MACE-MPA-0 (machine-learned potential) run on Ba2GeMoO6 (P4/mmm) finished: K0 = 135 GPa
DFT (r2SCAN) run on rock-salt vanadium(III) nitride finished: K0 = 337 GPa [measured: VN (Fm-3m): bulk modulus = 267.7 GPa (film, from elastic constants measured by line-focus acoustic microscopy)]